At the MACE-MPA-0 (machine-learned potential) level, PtCu4 [R-3m] shows a B0 of 157 GPa. At the DFT (PBEsol) level, TaNbN2 [P-6m2] shows a formation enthalpy of -1.4 eV/atom. At the DFT (PBE) level, a thin (111)-oriented layer of Nb (~10 Å thick, outermost Nb replaced by W) shows an average distance from each atom to its closest neighbor of 2.685 Å, a distance between the outermost atomic planes of 8.671 Å and a shortest interatomic distance between a substituted site and the remainder of the film of 2.482 Å. According to DFT (PBE), GeSb2Te4 [R-3m] has a density of electronic states g(E) within roughly 0.4 eV on either side of the Fermi level of 0.449 states/eV per atom. According to DFT (PBEsol), a (11-20)-oriented KLuF4 surface [R-3m] (7.8 Å thick) (remark: doubtful) has an E_vac − E_VBM of 7.1 eV. According to DFT (PBE), WC-type NbN has an atomic volume of 11 Å^3/atom. In experiments on NbN (P-6m2), the volume is 10.44 Å³/atom (diffraction). At the r2SCAN meta-GGA level, the S_Cl defect in zhangpeishanite (BaFCl) (1/8 substitution) shows a lattice parameter a of 4.402 Å, a cell length c of 7.264 Å, an average distance from the dopant site to its 9 nearest neighbors of 3.290 Å and a volume change per atom of 0.606 %. According to r2SCAN meta-GGA, the Ga_Si defect in Y2AlSi2 [Immm] (6.25% Ga-doped) has a lattice parameter a of 4.088 Å, a cell length b of 5.708 Å, a cell length c of 8.767 Å, an average distance from the dopant site to its 3 nearest neighbors of 2.559 Å and a volume change per atom of 0.419 %. At the DFT-LDA level, a (100)-oriented PdNiSi2 surface [P21] (9.0 Å thick) shows a density of electronic states g(E) within roughly 0.2 eV on either side of the Fermi level of 0.383 states/eV per atom. At the PET-OMat-S (machine-learned potential) level, the (110) surface of PbTe [Fm-3m] (9.0 Å film) shows a specific surface energy of 0.2 J/m². At the r²SCAN+rVV10 level, a sheet of WMoO6 [Amm2] (2 layers) (remark: doubtful: the smearing may have much effect on the result) shows an E_vac − E_VBM of 9.0 eV. At the r²SCAN+rVV10 level, a (11-20)-oriented AuAgAl surface [R3m] (7.4 Å thick) shows a density of electronic states g(E) within roughly 0.2 eV on either side of the Fermi level of 0.280 states/eV per atom. According to PBE+D3(BJ), a nanosheet of BiTeI [P3m1] (3 layers thick) has an energy of cleavage of 0.3 J/m². According to DFT (PBE), a (010)-oriented SnSiO4 surface [Cmmm] (6.4 Å thick) has an E_vac − E_VBM of 7.3 eV. According to DFT (PBE), HfZrS4 [I-4m2] has a formation enthalpy of -1.5 eV/atom. According to vdW-DF2, fluorite-type NiSi2 has a density of electronic states g(E) within roughly 0.2 eV on either side of the Fermi level of 0.280 states/eV per atom and a Fermi velocity averaged over the Fermi surface of 7.060 10⁵ m/s. According to DFT (PBEsol), a (11-20)-oriented Zn2PI surface [R3m] (6.0 Å thick) has an E_vac − E_VBM of 5.6 eV. At the DFT (PBE) level, a (001)-oriented rutile HfO2 surface [P42/mnm] (9.6 Å thick) shows an E_vac − E_VBM of 6.0 eV. At the DFT (PBEsol) level, the Cd_Al defect in AlN (1/18 substitution) shows a calculated max. energy gap near EF of 3.379 eV and a calculated gap between the highest occupied and lowest unoccupied levels of 0.000 eV. When undoped AlN (P63mc) is measured, the band gap is 6.28 eV. At the DFT-LDA level, the V_N[0] defect (site 1 of 4) in Ge3N4 [P31c] (28-atom simulation cell, N-rich chemical potentials) shows a defect formation energy of 3.1 eV. At the PBE+D3(BJ) level, a neutral As vacancy in Al2AsSb [R3m] (28-atom cell, from the pure elements) (remark: doubtful: it includes the strain energy of another functional's geometry) shows a defect formation energy of 3.8 eV. At the HSE06 hybrid DFT level, a (11-20)-oriented MgZnPI surface [P3m1] (6.4 Å thick) shows a calculated bandgap energy of 2.5 eV. According to DFT (PBEsol), Li2AgP [P63/mmc] has a formation enthalpy of -0.5 eV/atom. At the DFT (PBE) level, BaSrTiZrO6 [Pmmm] shows an atomic volume of 14 Å^3/atom. According to PBE+D3(BJ), TaMoS2Se2 [P-6m2] (remark: doubtful) has a density of electronic states g(E) within roughly 0.4 eV on either side of the Fermi level of 0.392 states/eV per atom. According to DFT (PBEsol), a (0001)-oriented beta-Si3N4 surface (4.4 Å thick) has an electron affinity (EA) of 4.6 eV. Experiment gives Si3N4 (amorphous) an electron affinity of 2.1 eV. According to MACE-MPA-0 (machine-learned potential), the V_O[0] defect in CsYO2 [P63/mmc] (pure-element reservoirs, 32-atom supercell) has a defect formation energy of 6.1 eV. According to DFT (PBEsol), the (001) surface of RuO2 [P42/mnm] (6.2 Å film) has an E_vac − EF of 4.5 eV. Experiment gives RuO2 (P42/mnm) a work function of 5 eV (approximate, electrode). According to SevenNet-0 (machine-learned potential), the (001) surface of B33 ZrNi [Cmcm] (10.1 Å film) has a specific surface energy of 1.7 J/m². According to HSE06@PBE, a nanosheet of Sb2Se3 [Pnma] (2 layers thick) has a calculated lowest direct bandgap of 1.349 eV. Experimentally, bulk Sb2Se3 (orthorhombic, Pnma) has a smallest direct gap of 1.17 eV (298 K). At the PBE+D3(BJ) level, ScNbN2Br2 [Pmm2] (remark: doubtful) shows a mean electronic dielectric constant ε∞ of 8.319 and an orientationally averaged refractive index in the long-wavelength limit of 2.884. According to PBEsol+U, the Sn_Sb defect in a sheet of MnSb2F12 (25% Sn-doped) has a net spin magnetisation per cell of 9 μB and a maximum atom-resolved spin moment of 4.656 μB.